compound; symmetry; case; theory; remark; result; measured
NiPSe₃; R3, rhombohedral; biaxially strained by +0.75% in the (0001) plane; rev-vdW-DF2; -; computed E_g^dir 0.254 eV; unstrained NiPSe3 (C2/m): optical gap 1.2 eV
CdMnPI; Cm; -2% biaxial strain in the (001) plane; optB86b-vdW; -; magnetization M 0.00 μB per atom; -
MnCoFe₃Ni₃; P-4m2, tetragonal; -; SevenNet-l3i5 (machine-learned potential); not the ground state; "elastic stiffness c44 115.0 GPa; ν_VRH 0.235"; -
Co₂NiSi₆; P-3m1, trigonal; -; PBEsol; -; density of states N(E) averaged over approximately E_F ± 0.2 eV 0.227 states/eV per atom; -
NaO4I; I41/a; -2.4% uniaxial strain along [110]; CHGNet 0.3.0 (machine-learned potential); -; cell volume per atom 14.4 A^3/atom; unstrained NaO4I (I41/a): volume 14.18 Å³/atom (diffraction)
Ba₃RhCrO₆; R-3c, rhombohedral; -; PBE+U; -; magnetization M 0.00 μB per atom; -
SrMg₂Bi₂; P-3m1, trigonal; uniaxial strain ∥ [11-20]: +2.4%, transverse dimensions constant; PBEsol; -; "average nearest-neighbor distance 3.035 Å; minimum first-shell distance around Bi 2.942 Å; first-shell Bi bond distance (max.) 2.969 Å"; -
Zr3Ta3Ga4; Amm2; -0.8% biaxial strain in the (001) plane; PBE; -; cell volume per atom 18.0 A^3/atom; -
Ga3AlN4; P-43m; +1.6% biaxial strain in the (001) plane; RPBE; -; computed E_gap 1.76 eV; Al0.25Ga0.75N (alloy): optical gap 4.2 eV (film, nanostructure, 10 K, approximate absorption edge, waveguide layer in GaN quantum dot heterostructure, photoluminescence excitation)
Ga5AlSb6; Cm; -; PET-OMat-S+D3(BJ) (machine-learned potential); without LO-TO splitting; maximum zone-center phonon frequency (no LO-TO splitting) 323 cm-1; -
La₂Ni₂I; P-6m2, hexagonal; biaxially strained by -0.75% in the (11-20) plane; PBEsol; -; "a 4.048 Å; lattice constant c 8.641 Å; mass density 7.009 g/cm^3; average nearest-neighbor distance 2.803 Å; minimum first-shell distance around I 3.421 Å; first-shell I bond distance (max.) 3.423 Å"; unstrained La2Ni2I (P-6m2): a = 4.139, c = 8.814 Å (296 K, X-ray diffraction)
In2GaAlP4; Pm; -; PET-OMAD-S (machine-learned potential); -; cell volume per atom 22.7 A^3/atom; -
SnGeSeS3; P1; -1.5% uniaxial strain along [001]; PBEsol; -; "first-shell Sn bond distance (max.) 2.539 Å; mean lateral strain ε_lat 0.777 %"; -
TiPtS₂Se₂; P3m1, trigonal; -; PBE; doubtful: it includes the strain energy of another functional's geometry; E_f -0.81 eV atom⁻¹; -
zincblende ZnTe; -; biaxially strained by +1% in the (001) plane; PBE; without LO-TO splitting; maximum zone-center phonon frequency (no LO-TO splitting) 187 cm-1; unstrained ZnTe (zinc blende, F-43m): highest zone-centre phonon 177 cm⁻¹ (single crystal, 300 K, off-resonance Raman)
Be₂RuPt; P4/mmm, tetragonal; -; PBEsol; -; lowest zone-center optical phonon frequency (negative if imaginary) 116.9 cm-1; -